DFT results

compound; symmetry; system; measured; functional; result
LiAlI4; Pc; -; -; r2SCAN+rVV10; formation energy -0.97 eV per atom
PbZrS3; Pnma; -; volume = 23.63 Å³/atom (diffraction); r²SCAN; mean atomic volume 24.6 Å³ per atom
TiLi2TeO6; Pnn2; -; -; HSE06; magnetic moment per atom 0.00 Bohr magnetons per atom
NaLi2Ge; Fm-3m; -; -; r²SCAN; "lowest principal plasma energy 4.93 eV; flat-surface solar absorptance 43 %; plasmonic quality factor −ε1/ε2 at 633 nm 1.07; R(633 nm) 49 %; light transmittance τv of a layer of thickness 10 nm under daylight illumination 88 %; reflectance contrast between polarisations at 633 nm 0 points"
HgLi2SCl2; Cmc21; -; -; G0W0 from r2SCAN (with r2SCAN's spin-orbit coupling added); "calculated Eg^dir (G0W0+SOC) 5.78 eV; calculated G0W0+SOC direct–fundamental gap difference 0.03 eV"
LuOF; P21/c; -; -; r²SCAN; "ρ_calc 8.74 g/cm^3; energy above the lowest-energy combination of other phases -21 meV per atom; E_coh 6.83 eV per atom"
Tc4RuB2; C2/c; -; -; r²SCAN; "ρ_calc 10.35 g/cm^3; energy above the lowest-energy combination of other phases 78 meV per atom; E_coh 6.48 eV per atom; DOS at the Fermi level 0.75 per eV per atom"
RbLi3TiSe4; P-43m; temperature: 600, doping: 21; -; r²SCAN; "conductivity mass for n-type doping of 10²¹ cm⁻³ at 600 K 3.71 m_0; Fermi surface complexity factor at an electron concentration of 10²¹ cm⁻³ and 600 K 1.0; maximum n-type power factor along the best axis at 600 K (τ = 10 fs) 21.7 μW/(cm K²); m*_cond (p = 10²¹ cm⁻³, T = 600 K) 3.03 m_0; Nv*K* at 600 K for a hole density of 10²¹ cm⁻³ 1.3; (S²σ)_max for hole doping along the highest-PF axis (CRTA, τ = 10 fs, T = 600 K) 26.4 μW/(cm K²)"